formula & space group & experimental value & theory & remark & E$_{form}$ [eV per atom] \\
\hline
Sr2Pd4Si3 & I-4m2 & - & LDA & doubtful: it includes the strain energy of another functional's geometry & -0.71 \\
trigonal TePCl & P3m1, #156 & - & LDA & - & -0.30 \\
trigonal ordered PbZn$_2$S$_{0.5}$Se$_{2.5}$ & P3m1, #156 & - & r2SCAN & - & -0.68 \\
trigonal Ti$_2$Pt$_3$S$_5$Se$_5$ & P3m1, #156 & - & r2SCAN+D3(BJ) & - & -0.84 \\
orthorhombic AuCu$_4$Mg$_3$Zn & Fmm2, #42 & - & PET-MAD-S 1.6 (machine-learned potential) & - & -0.13 \\
rhombohedral MoZrNbN$_2$ & R3m, #160 & - & BEEF-vdW & doubtful: it includes the strain energy of another functional's geometry & -0.90 \\
rhombohedral Ta$_5$Al$_2$C$_3$ & R-3m, #166 & - & PBEsol & - & -0.61 \\
monoclinic C$_{10}$H$_8$ & P2$_1$/c, #14 & formation enthalpy = 78.53 kJ/mol (298.15 K, combustion calorimetry) & r2SCAN+D4 & doubtful: it includes the strain energy of another functional's geometry & -0.06 \\
tetragonal CoMn & P4/mmm, #123 & - & LDA & - & -0.06 \\
SrCrMoO6 & Cm & - & PBEsol & - & -2.23 \\
trigonal ordered Cd$_{0.5}$Zn$_{0.5}$Se$_{0.875}$Te$_{0.125}$ & P3m1, #156 & - & BEEF-vdW & doubtful: it includes the strain energy of another functional's geometry & -0.59 \\
NbV2Se4Te2 & P3m1 & - & rev-vdW-DF2 & - & -0.57 \\
tetragonal CaCoPdGe$_2$ & I-4m2, #119 & - & PBEsol & - & -0.58 \\
rhombohedral In$_2$Ga$_2$Al$_3$As$_7$ & R3m, #160 & - & r2SCAN & - & -0.49 \\
IrRhNiAg & Cmm2 & - & optPBE-vdW & doubtful: it includes the strain energy of another functional's geometry & 0.30 \\
Pd8SbP2 & C2/m & - & PET-MAD-S 1.6 (machine-learned potential) & - & -0.49 \\